Simulation summary

We ran LDA on a neutral C interstitial in 15R-SiC in R3m (40-atom cell) (remark: doubtful: the moment doesn't fit the electron count, so bands are partly filled on this k-mesh) and found that its total magnetic moment per cell is 0.808 Bohr magnetons and its max. atomic spin moment ms is 0.353 Bohr magnetons.

We ran RPBE on RuNiSi2(110) surface in P4/mmm (6.2 Å film) and found that its electronic DOS in a window of about ±0.2 eV centered on the Fermi energy is 0.524 states/eV per atom.

We ran rev-vdW-DF2 on a 2D sheet of tetragonal iron monotelluride in P4/nmm (1 layer) and found that its work function Φ is 4.43 eV. In the lab, FeTe (P4/nmm) shows a work function of 4.43 eV (film, 10 layers, (001) face, UPS).

We ran PBEsol on a neutral N vacancy (site 1 of 4) in Al2TaNbN4O2 in P1 (30-atom cell) and found that its mean outward displacement of first-shell atoms from the defect site is -0.101 Å and its largest displacement magnitude among host-lattice atoms is 0.202 Å.

We ran PBEsol on CuTe2I in P2_1/c and found that its atomic volume is 30.3 Å3/atom. When it is measured, the volume is 30.99 Å³/atom (diffraction).

We ran HSE06 on Cd3SSe2(001) surface in Immm (17.7 Å film) and found that its calculated E_gap is 0.23 eV.

When the Sb_{Te} defect (next to 2 Hg and 2 Zn) in ordered Hg0.25Zn0.75Te in Amm2 (25% Sb) is calculated with PBEsol, the unit-cell edge length a is 4.266 Å, the lattice constant b is 8.825 Å, the c-axis lattice parameter is 12.39 Å, the ⟨dNN⟩ (dopant site, 4-fold coordination) is 2.662 Å and the atomic volume change ΔΩ/Ω0 is -1.247 %.

We ran r2SCAN on beta-lithium aluminide(110) surface in Fd-3m (8.9 Å film) and found that its electronic DOS in a window of about ±0.2 eV centered on the Fermi energy is 0.297 states/eV per atom.

We ran PBE+D3 on PbSn3O8(100) surface in Cmmm (6.8 Å film) and found that its calculated E_gap is 0.99 eV.

We ran PBE on the Mo_{Ti} defect in TiNbRu2 in Fm-3m (12.5% Mo) and found that its unit-cell edge length a is 6.261 Å, its ⟨dNN⟩ (dopant site, 8-fold coordination) is 2.813 Å and its atomic volume change ΔΩ/Ω0 is 0.232 %.

We ran PBEsol on the neutral V_{S} defect (next to 2 Bi and 1 Sb) in a sheet of BiSb3S3Te3 (20-atom cell) (remark: doubtful) and found that its CBM depth below vacuum is 4.34 eV.

When a 2D sheet of tetradymite-type Sb2SeTe2 in R-3m (2 layers) is calculated with PET-MAD-S 1.6+D3(BJ) (machine-learned potential), the cleavage energy is 0.35 J/m^2.